At the r2SCAN level, MgSn3Se4 (Cmmm) shows a ρ of 5.606 g/cm^3, an average nearest-neighbour interatomic distance of 2.899 angstrom, an a-axis lattice constant of 8.379 angstrom, a b of 11.81 angstrom, a lattice constant c of 4.169 angstrom and a ⟨d_NN⟩ (Mg site, 6-fold coordination) of 2.845 angstrom.
At the r2SCAN level, Si3Se4 (C2/m) shows a ρ of 4.493 g/cm^3, an average nearest-neighbour interatomic distance of 2.550 angstrom, an a-axis lattice constant of 14.24 angstrom, a b of 3.630 angstrom, a lattice constant c of 6.374 angstrom and a conventional-cell β of 116.2 degrees.
At the r2SCAN level, CaAuAg (Imma) shows a ρ of 8.870 g/cm^3, an average nearest-neighbour interatomic distance of 2.979 angstrom, an a-axis lattice constant of 5.593 angstrom, a b of 5.751 angstrom, a lattice constant c of 8.030 angstrom and a ⟨d_NN⟩ (Au site, 6-fold coordination) of 2.850 angstrom.
At the r2SCAN level, PbSi2CGe2 (Cm) shows a ρ of 5.711 g/cm^3, an average nearest-neighbour interatomic distance of 2.207 angstrom and a mean interatomic distance between lead and its 3 nearest neighbouring atoms of 2.368 angstrom.
According to r2SCAN, Sr4PbTe4Se (Cm) has a ρ of 5.307 g/cm^3, an average nearest-neighbour interatomic distance of 3.235 angstrom, an a-axis lattice constant of 14.76 angstrom, a b of 6.594 angstrom, a lattice constant c of 10.43 angstrom and a conventional-cell β of 135.0 degrees.
At the r2SCAN level, Ca2Zn3CdSe2Te4 (C2) shows a ρ of 4.585 g/cm^3, an average nearest-neighbour interatomic distance of 2.659 angstrom, an a-axis lattice constant of 6.283 angstrom, a b of 19.40 angstrom, a lattice constant c of 6.285 angstrom and a conventional-cell β of 91.16 degrees.
At the r2SCAN level, AlSb (P63/mmc) shows a ρ of 5.288 g/cm^3, an average nearest-neighbour interatomic distance of 2.862 angstrom, an a-axis lattice constant of 4.138 angstrom, a lattice constant c of 6.299 angstrom and a shortest Al–X distance (X any atom) of 2.862 angstrom. In the lab, AlSb (sphalerite, F-43m) shows a density of 4.218 g/cm³.
According to r2SCAN, Ta3Mo2 (I4/mmm) has a ρ of 14.44 g/cm^3, an average nearest-neighbour interatomic distance of 2.767 angstrom, an a-axis lattice constant of 3.230 angstrom, a lattice constant c of 16.20 angstrom and a ⟨d_NN⟩ (Mo site, 8-fold coordination) of 2.779 angstrom.
According to HSE06, SrMgO2 (P4/nmm) has a ρ of 4.367 g/cm^3, an average nearest-neighbour interatomic distance of 2.106 angstrom, an a-axis lattice constant of 3.817 angstrom and a ⟨d_NN⟩ (Sr site, 14-fold coordination) of 2.993 angstrom.
According to r2SCAN, Hf2AlC MAX phase (P63/mmc) has a ρ of 9.934 g/cm^3, an average nearest-neighbour interatomic distance of 2.446 angstrom, an a-axis lattice constant of 3.264 angstrom, a lattice constant c of 14.35 angstrom and a ⟨d_NN⟩ (Al site, 12-fold coordination) of 3.134 angstrom. When it is measured, the density is 9.94 g/cm³ (theoretical density from lattice parameters) and a = 3.276, c = 14.363 Å.
At the PBEsol level, In3Sn (Pmmn) shows a ρ of 7.395 g/cm^3, an average nearest-neighbour interatomic distance of 3.230 angstrom, an a-axis lattice constant of 5.469 angstrom, a b of 6.943 angstrom, a lattice constant c of 5.478 angstrom and a ⟨d_NN⟩ (In site, 12-fold coordination) of 3.356 angstrom.
At the r2SCAN level, FrCs3Cl4 (Cmmm) shows a ρ of 3.624 g/cm^3, an average nearest-neighbour interatomic distance of 3.508 angstrom, an a-axis lattice constant of 9.967 angstrom, a b of 14.09 angstrom, a lattice constant c of 4.981 angstrom and a ⟨d_NN⟩ (Cl site, 6-fold coordination) of 3.523 angstrom.